| crystal | symmetry | system | method | remark | result | experiment |
|---|---|---|---|---|---|---|
| W2S3Se | Pmm2 | +1% uniaxial strain along [001] | PBE+D3(BJ) | - | calculated band gap 0.86 eV | - |
| antiperovskite CdCNi3 | - | - | PET-OMat-S (machine-learned potential) | - | energy of formation 0.00 eV/atom | - |
| TiCo6Ge6 | P6/mmm | -3.6% biaxial strain in the (11-20) plane | DFT (PBEsol) | - | volume 12.0 Å³/atom | - |
| Cs2LiAlH6 | Fm-3m | - | DFT (PBEsol) | - | volume 14.3 Å³/atom | - |
| ordered Cd0.5Zn0.5O | P3m1 | +1.5% biaxial strain in the (10-10) plane | SevenNet-l3i5 (machine-learned potential) | - | energy relative to the unstrained cell 2.868 meV/atom; mean in-plane stress, positive in tension 2.114 GPa | - |
| PdAg2Cu3Sn2 | Pm | -1.6% uniaxial strain along [100] | DFT (PBE) | - | volume 16.5 Å³/atom | - |
| In3Al3P2As4 | Cm | +1.6% biaxial strain in the (010) plane | DFT (PBEsol) | - | hole mass (harmonic mean over directions) 0.133 m_e; energy relative to the unstrained cell 5.110 meV/atom; mean in-plane stress, positive in tension 2.082 GPa | - |
| H12CuSnN2O6 | P-1 | - | PBEsol+D3 | doubtful: it includes the strain energy of another functional's geometry | energy of formation -0.94 eV/atom | - |
| SnGe2SiO8 | C2/m | -1.5% biaxial strain in the (001) plane | DFT (LDA) | - | mean electron mass 0.30 m_e | - |
| Ti | P6/mmm | at 6 GPa | DFT (PBE) | - | lattice constant a 4.495 Å; lattice constant c 2.785 Å; density 4.894 g/cm³; mean distance to the nearest neighbour 2.658 Å; shortest distance from Ti to its first shell of neighbours 2.595 Å; longest distance from Ti to its first shell of neighbours 2.945 Å | Ti (α, P63/mmc) at ambient pressure: density 4.506 g/cm³; Ti (ω, hexagonal, P6/mmm) at ambient pressure: a = 4.625, c = 2.813 Å (298 K) |
| FeSe | P4/nmm | - | rev-vdW-DF2 | doubtful | volume 18.1 Å³/atom | volume 19.68 Å³/atom (293 K, diffraction) |
| ordered ZrS1.25Se0.25Te0.5 | P3m1 | at 2 GPa | r²SCAN+D3(BJ) | - | lattice constant a 3.632 Å; lattice constant c 24.84 Å; density 5.029 g/cm³; mean distance to the nearest neighbour 2.631 Å; mean distance from the Zr site to its 6 nearest neighbours 2.669 Å | - |
| ordered W0.75Mo0.25C | Amm2 | - | DFT (PBE) | - | density of states within about 0.2 eV of the Fermi level 0.168 states/eV per atom | - |
| Bi5SbS9 | - | sheet, +1% biaxial strain in its plane | HSE03 | - | calculated band gap 1.20 eV | - |
| PbHfCSn | P3m1 | - | PET-MAD-S 1.6 (machine-learned potential) | doubtful: it includes the strain energy of another functional's geometry | energy of formation 0.08 eV/atom | - |
| WMo3O12 | - | sheet, +2% biaxial strain in its plane | DFT (r2SCAN) | - | mean distance to the nearest neighbour 1.771 Å; height between the outermost atoms 6.206 Å; shortest distance from Mo to its first shell of neighbours 1.667 Å; longest distance from Mo to its first shell of neighbours 2.193 Å | - |